Calculated properties

[PBEsol] Ca3Nb2O8 [R-3m]: volume per atom = 14.2 Å^3/atom
[r2SCAN] Sr4HfGe3O12 [P-1]: volume per atom = 11.7 Å^3/atom
[r2SCAN+rVV10] CsYS2 [R-3m]: volume per atom = 28.7 Å^3/atom
[HSE03] CaNi4S2O6 [P-3m1]: volume per atom = 12.6 Å^3/atom
[SOGGA] Hg2GeSiAs4 [I-4]: volume per atom = 24.2 Å^3/atom
[r2SCAN] CaSnO2 [Pmmn]: volume per atom = 18.8 Å^3/atom
[OFR2] KNaO [P4/nmm]: volume per atom = 16.0 Å^3/atom
[rev-vdW-DF2] SrLi2S2 [P-3m1]: volume per atom = 20.2 Å^3/atom
[HSE06] Zr2VC2N [I4/mmm]: volume per atom = 11.7 Å^3/atom
[LAK] MgY2Ag [P4mm]: volume per atom = 27.1 Å^3/atom
[r2SCAN+D3(BJ)-ATM] HfSn4S6Se4 [P3m1], ε_biax = -1.5% in the (0001) plane: volume per atom = 23.8 Å^3/atom
[HSE12s] Rb2PdF5 [P4/mmm]: volume per atom = 19.8 Å^3/atom
[MS-PBEl] LaY2CuO6 [Pm]: volume per atom = 13.7 Å^3/atom
[r2SCAN] SnGeSi4 [I-4m2], ε_biax = -0.75% in the (001) plane: volume per atom = 22.5 Å^3/atom
[SOGGA] Hf3ZrCN3 [Pm-3m]: volume per atom = 11.6 Å^3/atom
[HSE06] K2PbZrTe4 [P2/m]: volume per atom = 35.5 Å^3/atom
[WC] Nowotny–Juza lithium zinc arsenide: volume per atom = 17.1 Å^3/atom
[OFR2] Ga2AlSb3 [I-4m2], uniaxially strained by +1.2% along [100]: volume per atom = 28.7 Å^3/atom
[HISS] Sn6SiGe3 [R3m]: volume per atom = 29.0 Å^3/atom
[PBEsol] LaTi2Si2C [P4/mmm]: volume per atom = 16.5 Å^3/atom
[r2SCAN] Ta2Pd3RhAl2 [I4mm]: volume per atom = 14.9 Å^3/atom
[r2SCAN] Cu2HgGeTe2SSe [Cm]: volume per atom = 25.0 Å^3/atom
[HSE06+D3(BJ)] In2BiSbS2 [Cm]: volume per atom = 27.3 Å^3/atom
[PET-OMat-S (machine-learned potential)] Cd4MgZnSe5Te [Cm]: volume per atom = 29.4 Å^3/atom
[MS0] BaAuSi2P3 [P2_1/m]: volume per atom = 23.6 Å^3/atom
[PET-MAD-S 1.6 (machine-learned potential)] BaAu2P4 [Fddd]: volume per atom = 23.4 Å^3/atom [expt.: volume 22.54 Å³/atom (293 K, diffraction)]
[PBEsol] W2SO5 [P4mm], ε_biax = +0.5% in the (110) plane (remark: doubtful: it relaxed to a cell whose proportions differ from the given one's by over 8%): volume per atom = 18.0 Å^3/atom
[MACE-MPA-0 (machine-learned potential)] Cs2Li2TiTe4 [C222]: volume per atom = 38.5 Å^3/atom
[vdW-DF-cx] ScTaAl4 [F-43m]: volume per atom = 16.5 Å^3/atom
[r2SCAN+SOC] AuAg2Sn2Sb [R-3m]: volume per atom = 23.7 Å^3/atom
[r2SCAN] ZnIn2SiO6 [R-3]: volume per atom = 10.4 Å^3/atom
[BEEF-vdW] Ni5AlAs [P4/mmm]: volume per atom = 12.4 Å^3/atom